C13H11N3OS (P-1) | r2SCAN+rVV10 | quadrupole coupling size (S) 36.9 MHz | highest NQR line (S) 19.0 MHz
Ag2Zn(CO3)2 (C2/m) | DFT-r2SCAN | field gradient Vzz (C) 2.84 ×10²¹ V/m² | field gradient's asymmetry (C) 0.14
Ta3SiN4 (Pm-3m) | DFT-r2SCAN | formation energy -0.53 eV/atom
WMn4Ru (F-43m) | DFT-r2SCAN | bulk modulus 182 GPa
NaSnVO5 (C2/c) | DFT-r2SCAN | field gradient Vzz (Na) 1.47 ×10²¹ V/m² | field gradient's asymmetry (Na) 0.98 | quadrupole coupling size (Na) 3.70 MHz | highest NQR line (Na) 2.13 MHz | field gradient Vzz (Sn) -21.0 ×10²¹ V/m² | field gradient's asymmetry (Sn) 0.06
LuRh4B4 (I4_1/acd) | DFT-r2SCAN | resistivity times mean free path along worst axis 22.1 ×10⁻¹⁶ Ω m²
Ca4PtAg (P4/mmm) | DFT-r2SCAN | permittivity at 633 nm (ε1) -14 | permittivity at 633 nm (ε2) 13
WP3O9 (Cc) | r2SCAN+U | net magnetic moment 0.23 μB/atom
BaAg2GeSe3S (P1) | r2SCAN+rVV10 | electron density of states mass 0.49 m_e | effective density of conduction states at 300 K 8.5e+18 per cm³ | distance to the next conduction band 1.59 eV | hole mass 0.41 m_e | hole density of states mass 0.42 m_e | effective density of valence states at 300 K 6.7e+18 per cm³
TlLuBeF6 (P2_1/m) | DFT-r2SCAN | mean Bader charge (Tl) 0.90 e | mean Bader charge (Lu) 2.40 e | mean Bader charge (Be) 1.78 e | mean Bader charge (F) -0.85 e
YCu3Pd4O12 (Im-3) | DFT-r2SCAN | nearest neighbours (Cu–O) 1.93 Å | nearest neighbours (Pd–O) 2.02 Å | nearest neighbours (Y–O) 2.57 Å
CsCu2I3 (Cmcm) | r2SCAN+rVV10 | quadrupole coupling size (Cu) 8.09 MHz | highest NQR line (Cu) 4.38 MHz
Sn3GeS6 (P2_1/m) | r2SCAN+rVV10 shifted to the HSE06 gap | refractive index at long wavelengths 2.99 | electronic permittivity 8.92 | refractive index at 589 nm 3.24 | birefringence at long wavelengths 0.224 | birefringence at 589 nm 0.311 | onset of direct absorption at 1 per μm 1.22 eV
Na2UTiN4 (P2/m) | r2SCAN shifted to the HSE06 gap | refractive index at 589 nm (nearly perpendicular to the ab plane) 2.49 | refractive index at 589 nm (along b) 3.18 | refractive index at 589 nm (at 3° from a) 3.51
2H-vanadium diselenide | r2SCAN+rVV10 | shear modulus 24.6 GPa | Young's modulus 61.8 GPa | Poisson ratio 0.26 | density 5.64 g/cm³ | hydrostatic bulk modulus 31.8 GPa | universal anisotropy index 4.0; vs expt.: VSe2 (1T trigonal, P-3m1): bulk modulus 46.5 GPa (300 K, high-pressure powder x-ray diffraction)
TiV(PO4)2 (P1) | r2SCAN+U | nearest neighbours (P–O) 1.50 Å | nearest neighbours (Ti–O) 1.86 Å | nearest neighbours (V–O) 1.94 Å
Cr3PdN (P-4m2) | DFT-r2SCAN | nearest neighbours (Cr–N) 1.97 Å | nearest neighbours (Cr–Pd) 2.75 Å
Ca3NiAl3Ge2 (P-62m) | DFT-r2SCAN | electrons per atom (filled shells, Ni 3d) 8.9 | band centre from the Fermi level (filled shells, Ni 3d) -1.53 eV | electrons per atom (filled shells, Al 3p) 2.5 | band centre from the Fermi level (filled shells, Al 3p) -2.73 eV | electrons per atom (filled shells, Ge 4s) 1.5 | band centre from the Fermi level (filled shells, Ge 4s) -8.15 eV
Ca2Ir4GeP3 (P-4m2) | DFT-r2SCAN | reflectance (450 nm) 40 % | reflectance (550 nm) 48 % | reflectance (633 nm) 52 % | reflectance (650 nm) 54 %
La2RuAuC (P4/mmm) | DFT-r2SCAN | volume 22.2 Å³/atom
Ac2PuTe3 (Immm) | r2SCAN+rVV10 | net magnetic moment 0.00 μB/atom
Ti5WRu6 (Immm), 99Ru Mössbauer spectrum | DFT-r2SCAN | mean isomer shift against Ru metal 0.02 mm/s
Rh3PdSn4 (Pm) | DFT-r2SCAN | states at the Fermi level per eV per atom of its element (Rh 4d) 0.39 | states at the Fermi level per eV per atom of its element (Pd 4d) 0.18 | states at the Fermi level per eV per atom of its element (Sn 5s) 0.051 | states at the Fermi level per eV per atom of its element (Sn 5p) 0.39
RbAg3GeS4 (P21/m) | r2SCAN+rVV10 | formation energy -0.48 eV/atom